First-principles data

RhCo₆Pt in P6̄m2; r²SCAN; mean atomic volume: 12 Å³/atom
LaFBr₂ in P6₃/mmc; PBEsol+D3(BJ) (remark: doubtful: it relaxed to a cell whose proportions differ from the given one's by over 8%); mean atomic volume: 24 Å³/atom
wolframite-type indium orthotantalate, +0.5% biaxial strain parallel to (001); HSE; mean atomic volume: 12 Å³/atom [measured: unstrained InTaO4 (P2/c): volume 11.98 Å³/atom (diffraction)]
HfRh4In2Si in P4/mmm; HSEsol; mean atomic volume: 15 Å³/atom
AuAg₈ in I4/mmm, +1.5% biaxial strain parallel to (001); EAM (force field); mean atomic volume: 17 Å³/atom
Cd₃Hg₂Se₂Te₃ in Cm; r²SCAN; mean atomic volume: 33 Å³/atom
ZrMn2P2 in I4/mmm; optPBE-vdW; mean atomic volume: 13 Å³/atom
orthorhombic copper metagermanate; r²SCAN+D3(BJ); mean atomic volume: 12 Å³/atom [measured: volume 11.98 Å³/atom (diffraction)]
Ni₄AgGa in Cmmm; GGA-PBEsol; mean atomic volume: 12 Å³/atom
MoAl₂ in P6₄22; HSE; mean atomic volume: 15 Å³/atom
Pd₆AuCu₂Sn₃ in Pmmm, -0.75% biaxial strain parallel to (010); BEEF-vdW; mean atomic volume: 17 Å³/atom
La6Cu2ZnAg3 in I4mm; SevenNet-l3i5 (machine-learned potential); mean atomic volume: 27 Å³/atom
Au₃Sn in Pmmn; BEEF-vdW; mean atomic volume: 20 Å³/atom
Li₃TaO₄ (trilithium tantalate) in I4̄3m; r²SCAN+rVV10; mean atomic volume: 9 Å³/atom [measured: Li3TaO4 (C2/c): volume 9.43 Å³/atom (293 K, diffraction)]
Zr₆NiSe₂ in P6̄2m; r²SCAN; mean atomic volume: 19 Å³/atom
Ag₃TaS₃Te in R3m; HSE; mean atomic volume: 30 Å³/atom